Calculated properties

With r²SCAN+D3(BJ)-ATM+SOC, we obtain for the Ge_Si defect (9-fold site) in orthorhombic Zr5Si3 (Fmmm) (1 in 12) a density of states within about 0.4 eV of the Fermi level of 0.875 states/eV per atom.
With HSE06+D3(BJ), we obtain for the As_S defect (site 2 of 2) in triclinic ordered HfS0.8Se1.2 (P-1) (1 in 8) a calculated widest gap near the Fermi level of 1.003 eV and a calculated gap between filled and empty levels of 0.000 eV. Experimentally, undoped HfS0.8Se1.2 (alloy, CdI2-type layered hexagonal, P-3m1) has a band gap of 1.54 eV (300 K, optical absorption).
Calculations on the (110) orthorhombic Ti2V2GaS8 surface (Imm2) (14.5 Å film) with HISS (remark: doubtful) yield a calculated band gap of 1.11 eV.
With r²SCAN, we obtain for a neutral Ta vacancy (site 2 of 2) in Ta2MoAlN2 (P4/nmm) (48-atom cell) a density of states within about 0.4 eV of the Fermi level of 0.237 states/eV per atom.
Calculations on AlIn7Se8 (Cm) with PET-OMat-S (machine-learned potential) (remark: doubtful: it includes the strain energy of another functional's geometry) yield an energy of mixing from InSe and AlSe in the P63/mmc structure of 3.632 meV/atom.
With OFR2, we obtain for the Hf_Ta defect (site 2 of 2) in monoclinic TaSi2C3 (Cm) (1 in 6) a density of states within about 0.4 eV of the Fermi level of 0.236 states/eV per atom.
With LDA, we obtain for cubic CaMgAl4 (F-43m) a density of states within about 0.4 eV of the Fermi level of 0.545 states/eV per atom.
Calculations on a neutral As-on-Sb antisite (site 2 of 3) in Al5As2Sb3 (R3m) (40-atom cell, from the pure elements) with GGA-PBEsol yield a defect formation energy of -0.62 eV.
With r²SCAN+SOC, we obtain for the (100) tetragonal SrPt2GaAl surface (I-4m2) (10.5 Å film) a density of states within about 0.2 eV of the Fermi level of 0.446 states/eV per atom.
Calculations on the (11-20) surface of FeIr2Pd (R-3m) (6.7 Å film) with HSE yield a density of states within about 0.2 eV of the Fermi level of 0.611 states/eV per atom, a spin polarisation near the Fermi level of 18.27 % and a largest spin moment on one atom of 3.595 μB.
Calculations on the (110) tetragonal CdSnBi2 surface (I-42d) (4.7 Å film) with HSE yield a calculated band gap of 0.91 eV.
Calculations on tetragonal MnPdNiGa (I-4m2) with LDA (remark: doubtful: it includes the strain energy of another functional's geometry) yield an energy of formation of -0.22 eV/atom.
With HSE, we obtain for Cl substituting for S in Y2S2Se (Immm) (1 in 14) a calculated widest gap near the Fermi level of 2.662 eV and a calculated gap between filled and empty levels of 0.000 eV.
With HSE, we obtain for the (110) tetragonal MnCo4 surface (I4/m) (11.6 Å film) a work function of 4.28 eV.
With HSE03, we obtain for the Vac_N× defect (next to 3 Hf and 1 Ti) in rhombohedral ordered Hf0.5Ti0.5N (R3m) (28-atom cell) a density of states within about 0.4 eV of the Fermi level of 0.305 states/eV per atom.
With LDA, we obtain for the (100) orthorhombic Ga2BN3 surface (Imm2) (8.8 Å film) an electron affinity of 3.84 eV.